Computed values

| formula | symmetry | system | theory | remark | result | observed |
|---|---|---|---|---|---|---|
| SrPbTi2O6 | #123 | - | LAK | - | calculated smallest direct gap 2.530 eV | - |
| GeSc2TiO6 | #146 | - | DFT (PBEsol) | doubtful | mean electron mass 2.46 m_e | - |
| CdZnTe2 | #156 | - | PBE0 | - | calculated smallest direct gap 2.181 eV | - |
| HfZrGe2O8 | P-4m2 | - | MACE-MPA-0 (machine-learned potential) | - | shear modulus (Hill average) 57.95 GPa; Young's modulus (Hill average) 155.8 GPa; elastic constant C11 267.0 GPa; elastic constant C12 99.84 GPa; elastic constant C13 130.2 GPa; elastic constant C33 244.7 GPa | - |
| Au3Ag4In5 | #8 | - | r2SCAN meta-GGA | - | energy of formation -0.09 eV/atom | - |
| Al2PAs | P3m1 | -3% uniaxial strain along [0001], other dimensions held | GW (G₀W₀@PBE) | - | calculated band gap 2.30 eV | - |
| WMoS2Se2 | #156 | biaxially strained by +2.4% in the (0001) plane | PBE+D3(BJ) | doubtful | mean electronic relative permittivity 13.33; long-wavelength refractive index (mean over directions) 3.651 | - |
| zinc metastannate | #155 | under 5 GPa | LDA+U | - | mean electron mass 0.21 m_e | - |
| RhPtO4 | #65 | - | DFT (PBEsol) | - | volume 10.5 Å³/atom | - |
| MgZn3O4 | P3m1 | -2.25% biaxial strain in the (10-10) plane, other dimensions held | rigid-ion Morse (force field) | - | energy relative to the unstrained cell 11.62 meV/atom; mean in-plane stress, positive in tension -7.390 GPa | - |
| BaMnSb2 | #139 | biaxially strained by +2.4% in the (100) plane | DFT (PBEsol) | - | volume 29.6 Å³/atom | unstrained BaMnSb2 (I4/mmm): volume = 31.22 Å³/atom (diffraction) |
| FeCoF4 | #65 | -2.4% uniaxial deformation along [010] | revPBE | - | largest spin moment on one atom 3.592 μB | - |
| Pb4Zr2Sb2O13 | #44 | under 9 GPa | GLLB-SC | - | mean electron mass 0.38 m_e | - |
| ZrTi3Si8 | #21 | - | SevenNet-l3i5 (machine-learned potential) | - | energy of formation -0.56 eV/atom | - |
| Nd2NiO4 | #139 | - | DFT (PBE) | not the ground state | lattice constant a 3.788 Å; lattice constant c 12.45 Å; density 7.640 g/cm³; mean distance to the nearest neighbour 2.099 Å; shortest distance from Nd to its first shell of neighbours 2.283 Å; longest distance from Nd to its first shell of neighbours 2.726 Å | a = 3.81, c = 12.31 Å (K2MgF4 type) |
| InFeTiO4 | Imma | - | r2SCAN meta-GGA | - | net moment 0.00 μB/atom | - |
| rock-salt RbI | Fm-3m | - | GW (G₀W₀@LDA) | - | calculated band gap 5.87 eV | band gap = 6.1 eV (rocksalt) |
| C15 NaPt2 | - | - | r2SCAN meta-GGA | - | volume 17.6 Å³/atom | volume = 17.45 Å³/atom (diffraction) |
| Ge3Si | #115 | -1% uniaxial deformation along [001] | Tersoff (force field) | - | volume 21.8 Å³/atom | - |
| cubic PbTiO3 | Pm-3m | - | AM05 | - | volume 12.2 Å³/atom | PbTiO3 (P4mm): volume = 12.63 Å³/atom (diffraction) |
| ferroelectric lithium tantalate | #161 | Cc input geometry | PBE0@PBE | - | calculated smallest direct gap 6.281 eV | smallest direct gap = 4.9 eV (298 K) |
| LN | #99 | applied [001]–[110] shear of +1.12% | MACE-MPA-0 (machine-learned potential) | - | energy relative to the unstrained cell 0.097 meV/atom; shear stress 0.218 GPa | - |
| Pb2ZrHfO6 | #123 | - | MACE-MPA-0 (machine-learned potential) | without LO-TO splitting | top optical phonon 740 cm-1 | - |
| CaPd | #221 | in the unit cell of CaHg | r2SCAN meta-GGA | doubtful | mean Fermi velocity 7.221 10⁵ m/s | - |
| stannic oxide | #154 | - | r2SCAN meta-GGA | doubtful | hole mass (harmonic mean over directions) 6.589 m_e | - |
| Ni2InBi | #31 | +3.6% uniaxial deformation along [010] | DFT (PBEsol) | - | volume 17.1 Å³/atom | - |
| stishovite (silicon dioxide) | #136 | - | PBEsol+D3(BJ) | - | energy of formation -2.90 eV/atom | formation enthalpy = -874.4 kJ/mol (stishovite, 298 K) |
| GaAlO3 | #8 | biaxially strained by -1.5% in the (001) plane | PET-OMat-S (machine-learned potential) | - | volume 10.1 Å³/atom | - |
| NaCl-type lanthanum antimonide | - | biaxially strained by -2% in the (001) plane | WC+SOC | - | density of states within about 0.2 eV of the Fermi level 0.160 states/eV per atom; mean Fermi velocity 4.672 10⁵ m/s | - |
| ZrTiSnTe6 | - | two-dimensional (2D) nanosheet | DFT-LDA | - | work function 5.28 eV | - |
| GaAl2N3 | P3m1 | - | DFT (PBE) | - | mean electron mass 0.26 m_e | - |
| InAlO3 | #161 | - | r2SCAN meta-GGA | - | mean electron mass 0.31 m_e | - |